With HSE06, we obtain for CsTlHfO3 (Amm2) a calculated minimum direct energy gap of 3.82 eV and a density of 7.65 g cm⁻³.
With HSE06, we obtain for PdGeS (P213) a calculated minimum direct energy gap of 1.09 eV.
Calculations on KAuTe (Cmme) with HSE06 yield a calculated minimum direct energy gap of 2.42 eV.
Calculations on ZnAl3TiN5 (zinc aluminum titanium nitride) (R3m, No. 160) with HSE06 yield a calculated minimum direct energy gap of 2.62 eV and a density of 4.30 g cm⁻³.
Calculations on CdCoF6 (cadmium cobalt fluoride) (R-3, No. 148) with r2SCAN+U yield a calculated minimum direct energy gap of 2.17 eV.
With HSE06, we obtain for SrBiO2Br (I4mm, No. 107) a calculated minimum direct energy gap of 3.51 eV.
With HSEsol, we obtain for Cs2GeBr4 (I4/mmm, No. 139) a calculated minimum direct energy gap of 1.59 eV, a density of 4.15 g cm⁻³ and a decomposition energy (negative if stable) of 1 meV per atom.
With r2SCAN+U, we obtain for FeSnO2F2 (Pmn21, No. 31) a calculated minimum direct energy gap of 1.35 eV.
With HSE06, we obtain for Bi2O2Se (I4/mmm, No. 139) a calculated minimum direct energy gap of 2.12 eV.
With HSE06, we obtain for Ge3HS5Cl (P1) a calculated minimum direct energy gap of 4.09 eV.
When Ni3TeO6 (R3) is measured, the optical gap is 2.6 eV (roughly, the onset of strong interband transitions, at 4.2 and 300 K, from optical transmittance, on a single crystal). With r2SCAN+U, we obtain for Ni3TeO6 (P-1) a calculated minimum direct energy gap of 2.38 eV.
With HSE06, we obtain for K2AuAlAs2 (potassium gold aluminum arsenide) (P42/m, No. 84) a calculated minimum direct energy gap of 2.25 eV.